DFT results

[PBE] tetragonal Co2HfSi (P4/mmm, tetragonal), +1% strain applied along the [110] axis: density of states within about 0.2 eV of the Fermi level = 0.709 states/eV per atom
[RPBE] bcc wolfram: density of states within about 0.2 eV of the Fermi level = 0.444 states/eV per atom, mean Fermi velocity = 7.892 10⁵ m/s, Drude plasma energy (mean over directions) = 7.276 eV, resistivity times mean free path, ρλ (mean over directions) = 8.855 10⁻¹⁶ Ω m²; vs expt.: plasma energy 6.2 eV (295 K, Drude fit); W (Im-3m): product of resistivity and mean free path 10.1 10⁻¹⁶ Ω m² (film, by Fuchs' model, Fuchs-Sondheimer fit of resistivity against thickness)
[PBE] CuAl2-type NiZr2, (001) biaxial strain, ε = +1%: density of states within about 0.2 eV of the Fermi level = 1.123 states/eV per atom, energy relative to the unstrained cell = 2.194 meV/atom, mean in-plane stress, positive in tension = 1.788 GPa
[optB86b-vdW] hexagonal Pt2Ge (P6_3/mmc, hexagonal): density of states within about 0.2 eV of the Fermi level = 0.530 states/eV per atom